Calculations on TiRu2RhAl2 (Cmmm) with vdW-DF3-opt2 yield an enthalpy of formation of -0.8 eV per atom.

Calculations on HgZn3Te4 (P3m1) with PET-OMAD-S (machine-learned potential) (remark: without LO-TO splitting) yield a highest-frequency Γ mode without LO–TO splitting of 191 1/cm.

With PBEsol, we obtain for rhombohedral potassium iodate a calculated direct band gap of 2.162 eV. When KIO3 (P1) is measured, the optical gap is 4.02 eV (single crystal, 298 K, optical absorption edge).

With HSE06+D3(BJ), we obtain for Ca<sub>4</sub>AgAs (P2/m, no. 10) a calculated energy band gap of 0.0 eV.

Calculations on ordered Ga<sub>0.2</sub>Al<sub>0.8</sub>N (Immm, no. 71) with r2SCAN yield a m<sub>h</sub>* (harmonic average over directions) of 0.664 m_e.

Calculations on TiIr<sub>2</sub>Al (I4/mmm, no. 139) with PET-OMat-S (machine-learned potential) yield a softest optical mode frequency at q = 0 (negative if unstable) of 113.3 1/cm.

With PBEsol, we obtain for Al5N2P2Sb (R3m) (on the lattice of Ga5N2P2Sb) (remark: without LO-TO splitting) a highest-frequency Γ mode without LO–TO splitting of 695 1/cm.

Calculations on calcium hexafluoroplumbate (Fm-3m, no. 225) (under 6 GPa pressure) with PBEsol yield a softest optical mode frequency at q = 0 (negative if unstable) of -94.51 1/cm, a mean high-frequency relative permittivity of 2.111, a directionally averaged long-wavelength refractive index of 1.453 and a n<sub>e</sub> − n<sub>o</sub> of 0.000.

With PBEsol, we obtain for ordered In<sub>0.2</sub>Al<sub>0.8</sub>P (Imm2, no. 44) a bulk modulus K of 83 GPa.

Calculations on Zr<sub>2</sub>GeSiO<sub>8</sub> (C2/m, no. 12) with r2SCAN yield an enthalpy of formation of -2.9 eV per atom.

With r2SCAN+SOC, we obtain for W2TaMo3 (Cmm2) a calculated energy band gap of 0.0 eV.

Calculations on NaBaAgSnTe<sub>3</sub>S (P1, no. 1) with HISS (remark: doubtful: it includes the strain energy of another functional's geometry) yield an E<sub>mix</sub> (ref. NaBaAgSnS<sub>4</sub> and NaBaAgSnTe<sub>4</sub>, both I-4) of 18.66 meV per atom.

With HSE06, we obtain for Li2AlGaI8 (C2) (+0.75% uniaxial strain along [001]) a calculated energy band gap of 3.8 eV.

Calculations on Sr<sub>3</sub>Ti<sub>2</sub>SnO<sub>9</sub> (P-3m1, no. 164) with LDA (remark: doubtful: it includes the strain energy of another functional's geometry) yield an enthalpy of formation of -3.2 eV per atom.

Calculations on MgRh<sub>2</sub>ZnGa<sub>2</sub> (P-3m1, no. 164) with PET-MAD-S 1.6 (machine-learned potential) (remark: without LO-TO splitting) yield a highest-frequency Γ mode without LO–TO splitting of 319 1/cm.

Calculations on MnCu4In (F-43m) (+1% uniaxial strain along [110]) with PBEsol+DMFT yield a long-time d-shell moment in the paramagnet (maximum over sites) of 3.732 Bohr magnetons and a largest unscreened (instantaneous) d-shell local moment of 3.830 Bohr magnetons.

With r2SCAN, we obtain for V<sub>3</sub>B<sub>4</sub> (Immm, no. 71) a cell volume per atom of 8 Å^3/atom. Experiment gives it a volume of 8.62 Å³/atom (295 K, diffraction).

With r2SCAN, we obtain for ordered Sr<sub>0.25</sub>Ca<sub>0.75</sub>S (P4/mmm, no. 123) (uniaxial strain ε = +1.5% along [110]) an E<sub>strained</sub> − E<sub>unstrained</sub> of 1.997 meV per atom and a σ (uniaxial, tension positive) of 1.698 GPa.

Calculations on LaPbSbO6 (P312) (+2% biaxial strain in the (11-20) plane, other dimensions held) with PBEsol yield an E<sub>strained</sub> − E<sub>unstrained</sub> of 9.465 meV per atom and an average in-plane stress (σ<sub>xx</sub> + σ<sub>yy</sub>)/2 (tensile > 0) of 4.891 GPa.

Calculations on Rh<sub>2</sub>Co<sub>3</sub>Ni (C2/m, no. 12) (uniaxial strain ε = +2% along [001]) with SevenNet-l3i5 (machine-learned potential) yield a cell volume per atom of 12 Å^3/atom.

With PBEsol, we obtain for ZnAlBO<sub>4</sub> (I-4, no. 82) a Voigt–Reuss–Hill shear modulus of 65.75 GPa, a Young's modulus (Voigt–Reuss–Hill average) of 172.6 GPa, an elastic constant C<sub>11</sub> of 239.0 GPa, an elastic constant C<sub>12</sub> of 111.3 GPa and an elastic constant C<sub>13</sub> of 125.1 GPa.

Calculations on LiRhS<sub>2</sub> (P-3m1, no. 164) (strained +4.5% in shear between [0001] and [1-100]) with PBEsol yield an E<sub>strained</sub> − E<sub>unstrained</sub> of 3.083 meV per atom and a tangential stress of 1.415 GPa.

Calculations on PtAuIn<sub>2</sub> (P-3m1, no. 164) with PET-OMat-S (machine-learned potential) yield an enthalpy of formation of -0.4 eV per atom.

Calculations on W2V3 (Fmmm) with PBEsol yield a cell volume per atom of 14 Å^3/atom.

Calculations on TiCu<sub>3</sub> (Pm-3m, no. 221) with r2SCAN yield an a of 3.741 Å, a calculated density of 7.566 g/cm^3, an average nearest-neighbour interatomic distance of 2.645 Å and a mean Cu–neighbor distance (12 nearest neighbors) of 2.645 Å.

With PET-MAD-S 1.6 (machine-learned potential), we obtain for polar orthorhombic hafnia (Pca2<sub>1</sub>, no. 29) (uniaxial strain ε = -1% along [010]) an E<sub>strained</sub> − E<sub>unstrained</sub> of 1.180 meV per atom and a σ (uniaxial, tension positive) of -3.390 GPa.

Calculations on Hf<sub>2</sub>PbSiO<sub>8</sub> (Cmm2, no. 35) with r2SCAN yield an enthalpy of formation of -2.8 eV per atom.

With r2SCAN, we obtain for Mn<sub>2</sub>CoGa (F-43m, no. 216) ((001) biaxial strain, ε<sub>∥</sub> = +3.6%, ε<sub>⊥</sub> = 0) a calculated energy band gap of 0.0 eV. Experimentally, unstrained Mn2CoGa (F-43m) has a band gap of 0 eV (metallic, no gap).

With PBEsol, we obtain for Ge<sub>3</sub>P<sub>2</sub>As (C2/m, no. 12) a bulk modulus K of 55 GPa.

With HSE06, we obtain for ordered Ba<sub>0.5</sub>Ca<sub>0.5</sub>N<sub>2</sub> (C2, no. 5) (under biaxial strain of -2% in the (001) plane) (remark: doubtful: the k-mesh, or the interpolation on it, may be too coarse) a softest optical mode frequency at q = 0 (negative if unstable) of 125.3 1/cm.

Calculations on Sc<sub>2</sub>InAlN<sub>4</sub> (C2/m, no. 12) (uniaxial strain ε = -0.8% along [100]) with PET-MAD-S 1.6 (machine-learned potential) yield a cell volume per atom of 11 Å^3/atom.

With PBEsol, we obtain for Cu6TaVSe8 (P-4m2) (remark: without LO-TO splitting) a highest-frequency Γ mode without LO–TO splitting of 351 1/cm.